Computed values

Q: What does PBEsol give for Ti2FeIr (P4/mmm)?
A: The cell parameter a is 2.980 Å and the unit cell dimension c is 6.117 Å.

Q: What does PET-OMat-S (machine-learned potential) give for TaB (Fm-3m)?
A: The mean atomic volume is 12.1 Å³/atom.
Experimentally, TaB (Cmcm) has a volume of 11.21 Å³/atom (diffraction).

Q: What does HSE06 give for the point defect As_{O} (site 1 of 4) in Sr3Sn2O7 (Cmcm) (1 out of 28) (remark: doubtful: it includes the strain energy of another functional's geometry)?
A: The ΔE_sub is 7.21 eV.

Q: What does r2SCAN give for the (010) surface plane of Sc2AgGa2 (C2/m) (film 4.2 angstroms in thickness)?
A: The work function φ is 3.89 eV.

Q: What does HSE06 give for Al2NP (Pmc2_1)?
A: The calculated largest gap near EF is 1.336 eV and the calculated occupied-unoccupied gap is 1.336 eV.

Q: What does PBEsol give for MoCoNi2Si5 (I-4m2)?
A: The C33 is 282.8 GPa, the C44 is 70.96 GPa, the VRH Poisson's ratio is 0.326, the speed of sound (longitudinal, polycrystalline) is 7.066 km s⁻¹, the polycrystalline transverse sound velocity is 3.591 km s⁻¹ and the Debye temperature ΘD from the average sound velocity is 506.7 K.

Task: estimate the HSE06 result for Ca6AuAg (I4/mmm).
Answer: calculated energy band gap 0.00 eV

Q: What does rev-vdW-DF2 give for the neutral point defect Hf_{Nb} (site 1 of 3) in HfNb3WC5 (R3m) (40 atoms/cell)?
A: The DOS near EF (about ±0.4 eV) is 0.319 states/eV per atom.

Task: estimate the MACE-MPA-0 (machine-learned potential) result for the neutral point defect V_{Lu} (site 4 of 4) in Sr3Lu4O9 (R3) (32-site supercell, all Δμ = 0 relative to the elemental phases).
Answer: E_f 11.68 eV

Q: What does HSE06+D3(BJ) give for PtV2S6 (C2/m)?
A: The DOS near EF (about ±0.2 eV) is 0.122 states/eV per atom.

Q: What does HSE06 give for the point defect Ag_{Zn} in Ba3Zn2P4 (C2/m) (1 out of 8) (remark: doubtful: it includes the strain energy of another functional's geometry)?
A: The ΔE_sub is 0.96 eV.

Q: What does r2SCAN+D3(BJ) give for Cu6InSn (P-6m2)?
A: The DOS near EF (about ±0.4 eV) is 0.280 states/eV per atom.

Q: What does r2SCAN+rVV10 give for the (010) surface plane of NbFeGe (Pnma) (film 7.6 angstroms in thickness)?
A: The magnetization M is 0.72 μ_B/atom.

Q: What does SOGGA give for Ge substituting for Si in SrPt2CuSi2 (P-3m1) (1 in 8) (remark: doubtful: it includes the strain energy of another functional's geometry)?
A: The ΔE_sub is 0.40 eV.

Q: What does PBEsol give for Br substituting for S in Y4SeS2 (R-3m) (1 in 8)?
A: The DOS near EF (about ±0.4 eV) is 0.597 states/eV per atom.

Q: What does PBEsol give for CaB12Sn (Fm-3m)?
A: The calculated largest gap near EF is 0.285 eV and the calculated occupied-unoccupied gap is 0.285 eV.